C9H10O4 (P21): theory against experiment

Volume
- calculated, r²SCAN+rVV10: 9.01 Å³/atom
- lab: 9.75 Å³/atom (298 K, diffraction)